Computed values

According to SevenNet-l3i5 (machine-learned potential), Ti3MoSi8 (C222) has a formation energy per atom of -0.57 eV/atom.
According to GGA-PBE, Ti2HfPb3O9 (No. 8) (remark: doubtful: it includes the strain energy of another functional's geometry) has a formation energy per atom of -2.39 eV/atom.
At the SevenNet-l3i5 (machine-learned potential) level, Ni2Co2SiGe (No. 156) shows a formation energy per atom of -0.37 eV/atom.
In experiments on CuTi (P4/nmm), the formation enthalpy is -22.2 kJ/mol (powder, calorimetry). According to GGA-PBEsol, CuTi (No. 194) has a formation energy per atom of 0.43 eV/atom.
According to PBE+U, Nb2Gd2SrO9 (No. 36) has a formation energy per atom of -3.45 eV/atom.
When In3La (Pm-3m) is measured, the formation enthalpy is -0.5414 eV/atom (AuCu3 type, 298 K, DTA). According to GGA-PBEsol, In3La (No. 221) has a formation energy per atom of -0.53 eV/atom.
According to PET-OMat-S (machine-learned potential), V3HfSi4 (No. 6) has a formation energy per atom of -0.47 eV/atom.
At the GGA-PBE level, CdZn3S2Se2 (P3m1) shows a formation energy per atom of -0.72 eV/atom.
At the GGA-PBE level, Ti2ZrHfO8 (No. 119) shows a formation energy per atom of -3.19 eV/atom.
At the GGA-PBEsol level, WHfTe8 (No. 89) (remark: doubtful: it includes the strain energy of another functional's geometry) shows a formation energy per atom of -0.25 eV/atom.
At the r²SCAN level, Ti2Zr2CN3 (No. 160) shows a formation energy per atom of -1.72 eV/atom.
According to PET-OMat-S (machine-learned potential), Ir4GeSi (No. 187) has a formation energy per atom of -0.13 eV/atom.
At the PET-OMat-S (machine-learned potential) level, VTaC2 (No. 123) shows a formation energy per atom of -0.52 eV/atom.
According to MACE-MPA-0 (machine-learned potential), TiSiO4 (titanium orthosilicate) (No. 82) has a formation energy per atom of -3.05 eV/atom.
According to SevenNet-0 (machine-learned potential), Zn6S4SeTe (No. 156) has a formation energy per atom of -0.70 eV/atom.
At the WC level, zinc blende SiGe shows a formation energy per atom of 0.02 eV/atom.
According to r²SCAN, Ru3W3P2 (No. 6) (remark: doubtful: it includes the strain energy of another functional's geometry) has a formation energy per atom of -0.03 eV/atom.
At the GGA-PBEsol level, Al3PAs2 (No. 119) shows a formation energy per atom of -0.48 eV/atom.
At the WC level, AlScLa2O6 (No. 6) (remark: doubtful: it includes the strain energy of another functional's geometry) shows a formation energy per atom of -3.47 eV/atom.
According to rev-vdW-DF2, Y2GaBN4 (No. 25) has a formation energy per atom of -0.72 eV/atom.
At the GGA-PBE level, NaLaZr2O6 (Cm) shows a formation energy per atom of -3.14 eV/atom.
According to rev-vdW-DF2, Ge5SeTe4 (No. 139) has a formation energy per atom of -0.17 eV/atom.
According to GGA-PBE, Bi3LiNa2S6 (No. 10) has a formation energy per atom of -0.66 eV/atom.
According to GGA-PBE, CoRuMoW (No. 47) has a formation energy per atom of 0.05 eV/atom.
According to PBE+D3(BJ), PtSnS4 (No. 10) has a formation energy per atom of -0.51 eV/atom.
At the SevenNet-0 (machine-learned potential) level, MoHfCN (No. 160) shows a formation energy per atom of -0.83 eV/atom.
At the rSCAN level, Ti2NbW3Al10 (P4mm) (remark: doubtful: it includes the strain energy of another functional's geometry) shows a formation energy per atom of -0.26 eV/atom.
At the GGA-PBE level, Sn2GeSi (No. 156) shows a formation energy per atom of 0.11 eV/atom.
In experiments on Co2MnSi (Fm-3m), the formation enthalpy is -169.6 kJ/mol (powder, 298 K, high-temperature direct synthesis calorimetry). At the r²SCAN level, Heusler Co2MnSi shows a formation energy per atom of -0.49 eV/atom.
At the GGA-PBE level, Sc4O3S3 (P2/m) shows a formation energy per atom of -2.41 eV/atom.
At the GGA-PBEsol level, Li2MnF6 (P-31m) shows a formation energy per atom of -2.67 eV/atom.
According to PBE+D3(BJ), NaInI4 (P3m1) has a formation energy per atom of -0.85 eV/atom.